First-principles data

ordered Ge0.375Si0.625 (P-4m2), under biaxial strain of +1.2% in the (110) plane; DFT-HSE06; theoretical bandgap: 0.94 eV
TiTe2 (Fd-3m); DFT-r2SCAN (remark: doubtful); softest optical mode frequency at q = 0 (negative if unstable): 72.36 cm-1
La2Pb2SO3Cl2 (Pm); DFT (LDA); theoretical bandgap: 2.54 eV
SrGa4O7 (C2/c), ε_[010] = +1.5%, uniaxial; DFT-r2SCAN; d_max from Ga to its first coordination shell: 1.889 Å; average Poisson strain: -0.410 %
LaCuSi (P63/mmc), ε_[11-20] = -4.5%, uniaxial; PET-OMat-S (machine-learned potential); atomic volume: 21.1 Å³/atom [measured: unstrained LaCuSi (P63/mmc): volume = 21.41 Å³/atom (diffraction)]
Ca6Ni3Pd2Rh (Immm); DFT-HSE06; theoretical bandgap: 0.00 eV
Ta2HfC2Si (I4mm); DFT-HSE06; compression modulus: 199 GPa
BaLa2Se3 (P-3m1); DFT-r2SCAN; phonon-limited in-plane resistivity ρ_ab at 300 K: 37.84 μΩ-cm; c-axis resistivity due to electron-phonon scattering at 300 K: 55.01 μΩ-cm; dimensionless electron–phonon coupling λ_el-ph: 0.317; electronic MFP λ_e (T = 300 K): 7.173 nm